DFT results

LaRu4P12 [Im-3, #204]
functional: DFT (r2SCAN)
cell parameter a: 8.078 Å
density ρ: 5.763 g/cm3
avg. NN distance rNN: 2.353 Å
minimum first-shell coordination distance d_min of P: 2.286 Å
distance from P to its farthest first-shell neighbor: 2.363 Å
experiment: a = 8.06 Å (filled skutterudite, high-pressure synthesis)

SrMn2As2 [P-3m1]
functional: DFT-PBEsol
remark: not the ground state
cell parameter a: 3.948 Å
c-axis lattice parameter: 7.269 Å
density ρ: 5.879 g/cm3
avg. NN distance rNN: 2.505 Å

NiPtAg2Cu4 [P4/mmm, #123]
functional: DFT-PBEsol
cell parameter a: 4.264 Å
c-axis lattice parameter: 11.42 Å
density ρ: 11.57 g/cm3
avg. NN distance rNN: 2.552 Å

ordered Ga0.2Al0.8N [Imm2, #44]
functional: DFT-PBEsol
cell parameter a: 3.113 Å
unit-cell parameter b: 15.56 Å
c-axis lattice parameter: 4.398 Å
density ρ: 3.860 g/cm3
avg. NN distance rNN: 1.897 Å

SnSO4 [Pnma, #62], pressure: 3 GPa
functional: rVV10
cell parameter a: 8.365 Å
unit-cell parameter b: 5.375 Å
c-axis lattice parameter: 6.909 Å
density ρ: 4.593 g/cm3
avg. NN distance rNN: 1.652 Å
minimum first-shell coordination distance d_min of O: 1.482 Å
experiment: SnSO4 (Pnma): a = 8.799, b = 5.319, c = 7.115 Å (diffraction, on the paper's own axes); SnSO4 (Pnma) at ambient pressure: density = 4.2 g/cm³

GeTiO4 [P-421m, #113], ε_biax = +0.8% in the (001) plane
functional: DFT-PBE
cell parameter a: 4.587 Å
c-axis lattice parameter: 5.900 Å
density ρ: 4.935 g/cm3
avg. NN distance rNN: 1.922 Å
minimum first-shell coordination distance d_min of O: 1.908 Å
distance from O to its farthest first-shell neighbor: 2.004 Å

Ge2VSbTe5 [P3m1, #156], +0.5% axial strain in the [11-20] direction
functional: rev-vdW-DF2
cell parameter a: 4.161 Å
c-axis lattice parameter: 16.64 Å
density ρ: 6.342 g/cm3
avg. NN distance rNN: 2.873 Å
minimum first-shell coordination distance d_min of Ge: 2.882 Å
distance from Ge to its farthest first-shell neighbor: 3.096 Å

CsLuC2O6 [C2/c, #15], pressure: 5 GPa
functional: DFT-PBEsol
cell parameter a: 8.796 Å
unit-cell parameter b: 8.941 Å
c-axis lattice parameter: 6.873 Å
density ρ: 5.586 g/cm3
avg. NN distance rNN: 1.534 Å
minimum first-shell coordination distance d_min of O: 1.269 Å

Zr4Co2In5 [P2/m, #10], ε_biax = +3% in the (001) plane
functional: DFT-PBEsol
cell parameter a: 7.657 Å
unit-cell parameter b: 3.352 Å
c-axis lattice parameter: 8.766 Å
density ρ: 7.825 g/cm3
avg. NN distance rNN: 2.690 Å
minimum first-shell coordination distance d_min of In: 2.766 Å

trigonal Se, +2% axial strain in the [11-20] direction
functional: r2SCAN+D3(BJ)
remark: doubtful
cell parameter a: 4.309 Å
experiment: unstrained Se (γ, hexagonal, P3121): a = 4.36 Å

Cd2PCl, sheet
functional: DFT-PBE
cell parameter a: 4.352 Å
avg. NN distance rNN: 2.566 Å
z_max − z_min of the atomic positions: 3.810 Å
minimum first-shell coordination distance d_min of Cl: 2.781 Å
distance from Cl to its farthest first-shell neighbor: 2.781 Å

MgCdSn2O6 [R3, #146]
functional: DFT-PBEsol
cell parameter a: 5.398 Å
c-axis lattice parameter: 14.43 Å
density ρ: 6.434 g/cm3
avg. NN distance rNN: 2.071 Å
minimum first-shell coordination distance d_min of Sn: 2.048 Å
distance from Sn to its farthest first-shell neighbor: 2.131 Å

ordered In0.75Ga0.25Se [I-42m, #121]
functional: DFT (LDA)
cell parameter a: 7.804 Å
c-axis lattice parameter: 6.442 Å
density ρ: 6.179 g/cm3
avg. NN distance rNN: 2.644 Å
minimum first-shell coordination distance d_min of In: 2.588 Å
distance from In to its farthest first-shell neighbor: 3.368 Å

V2CN [P-3m1, #164]
functional: DFT-PBEsol
cell parameter a: 2.775 Å
c-axis lattice parameter: 10.49 Å
density ρ: 6.073 g/cm3
avg. NN distance rNN: 2.067 Å
minimum first-shell coordination distance d_min of V: 2.059 Å
distance from V to its farthest first-shell neighbor: 2.077 Å

YReRu2Si2 [Cmmm]
functional: DFT-PBE
cell parameter a: 5.579 Å
unit-cell parameter b: 9.329 Å
c-axis lattice parameter: 3.782 Å
density ρ: 9.000 g/cm3
avg. NN distance rNN: 2.562 Å

Cu2NiSn [Amm2, #38]
functional: DFT-PBEsol
cell parameter a: 4.252 Å
unit-cell parameter b: 5.430 Å
c-axis lattice parameter: 9.213 Å
density ρ: 9.507 g/cm3
avg. NN distance rNN: 2.564 Å
minimum first-shell coordination distance d_min of Cu: 2.509 Å

Fe2PtNi9 [P4/mmm, #123]
functional: DFT-PBE
cell parameter a: 3.585 Å
c-axis lattice parameter: 10.71 Å
density ρ: 10.07 g/cm3
avg. NN distance rNN: 2.494 Å
minimum first-shell coordination distance d_min of Pt: 2.535 Å
distance from Pt to its farthest first-shell neighbor: 2.602 Å

SrCo2As4 [Fddd, #70]
functional: DFT-PBE
cell parameter a: 5.677 Å
unit-cell parameter b: 9.700 Å
c-axis lattice parameter: 21.01 Å

Co3Fe [C2/m, #12], ε_biax = +1.2% in the (001) plane
functional: DFT-PBEsol
cell parameter a: 8.269 Å
unit-cell parameter b: 2.497 Å
c-axis lattice parameter: 4.225 Å
density ρ: 9.024 g/cm3
avg. NN distance rNN: 2.438 Å
minimum first-shell coordination distance d_min of Co: 2.426 Å

Cs2Na2Sb2O5 [Cm], -1% biaxial strain in the (010) plane
functional: DFT-PBE
cell parameter a: 10.56 Å
unit-cell parameter b: 6.841 Å
c-axis lattice parameter: 7.749 Å
density ρ: 3.774 g/cm3
avg. NN distance rNN: 2.192 Å
minimum first-shell coordination distance d_min of O: 1.930 Å

Rb2VWO6 [P4/mmm, #123]
functional: PBE+U
cell parameter a: 3.976 Å
c-axis lattice parameter: 8.284 Å

Mg2Sn2STe3 [Pmmm], +1.5% biaxial strain in the (001) plane
functional: DFT-PBEsol
cell parameter a: 4.249 Å
unit-cell parameter b: 6.171 Å
c-axis lattice parameter: 8.317 Å
density ρ: 5.337 g/cm3
avg. NN distance rNN: 2.931 Å
minimum first-shell coordination distance d_min of S: 2.843 Å

Sn3SeTe2 [P-3m1, #164]
functional: DFT-PBEsol
cell parameter a: 4.365 Å
c-axis lattice parameter: 10.68 Å
density ρ: 6.503 g/cm3
avg. NN distance rNN: 3.064 Å
minimum first-shell coordination distance d_min of Te: 3.132 Å
distance from Te to its farthest first-shell neighbor: 3.135 Å

ordered PtS0.5Se1.5 [P3m1, #156], +2.4% axial strain in the [11-20] direction
functional: PBE+D3(BJ)
cell parameter a: 3.727 Å
c-axis lattice parameter: 9.440 Å
density ρ: 9.496 g/cm3
avg. NN distance rNN: 2.483 Å
minimum first-shell coordination distance d_min of Pt: 2.434 Å
distance from Pt to its farthest first-shell neighbor: 2.528 Å